Calculated properties

With DFT (PBEsol), we obtain for trigonal LaBiO₃ [P3̄m1, No. 164] (remark: doubtful) an effective mass of electrons of 0.79 m_e.

With PBEsol+DMFT, we obtain for RuGe4 [P3121] a largest long-lived d-shell local moment in the paramagnetic state of 0.091 μ_B, a highest instantaneous on-site magnetic moment of the d electrons of 1.429 μ_B and a quasi-particle mass in units of the bare band mass of 1.035.

With hybrid DFT (HSE06), we obtain for orthorhombic Na₂SnS₂Te [Imm2, No. 44] an average volume per atom of 32.1 Å³ per atom.

Calculations on orthorhombic Cu₂CaGeTe₄ [Aem2, No. 39] with DFT (PBEsol) yield a mass per unit volume of 5.598 g/cm^3, a nearest-neighbor distance averaged over all atoms of 2.615 angstrom, a lattice parameter a of 8.213 angstrom, a cell length b of 9.091 angstrom and a lattice parameter c of 11.92 angstrom.

Calculations on tetragonal W₂B [I4/mcm, No. 140] (under 6 GPa pressure) with DFT (r2SCAN) yield a computed band gap of 0.00 eV. Measurements on W2B (I4/mcm) at ambient pressure find a band gap of 0 eV (a metal, no gap).

Calculations on Li2PdS2 [Cmc21] with DFT (PBEsol) yield an average volume per atom of 15.8 Å³ per atom.

With DFT (r2SCAN), we obtain for MoSTe [Imma] a ΔE_f of -0.08 eV/atom.

Calculations on cubic perovskite BaZrO₃ with hybrid DFT (HSE06) yield a computed band gap of 4.71 eV. Experimentally, BaZrO3 (Pm-3m) has a band gap of 5.02 eV (powder, diffuse reflectance).